Simulation summary

HSE12s run on hexagonal CaC₁₂ (P6/mmm), isolated sheet, 2 layers finished: computed electronic band gap = 0.00 eV [experiment: bulk CaC12 (simple cubic): band gap 0 eV (a metal, no gap)]
WC run on monoclinic AuAgSn₂ (P2₁/m) finished: computed electronic band gap = 0.00 eV
rev-vdW-DF2 run on NbMoS3Se (P1) finished: computed electronic band gap = 0.00 eV
GGA-PBEsol run on tetragonal AcZnPO (P4/nmm) finished: computed electronic band gap = 0.33 eV
HSEsol run on rhombohedral MgSc₄AgZn₂ (R3̄m), (112̄0) slab, 4.8 Å film finished: computed electronic band gap = 0.00 eV
AM05 run on In4Al2P3Sb2As (R3) finished: computed electronic band gap = 0.00 eV
HSE06 hybrid DFT run on orthorhombic Sr₃In₂Sn₂ (Immm) finished: computed electronic band gap = 0.00 eV
HISS run on beta-tellurium trioxide, (101̄0) slab, 7.2 Å film finished: computed electronic band gap = 3.19 eV [experiment: bulk TeO3 (VF3-type rhombohedral (phase I, beta-TeO3), R-3c): band gap 3.25 eV (powder)]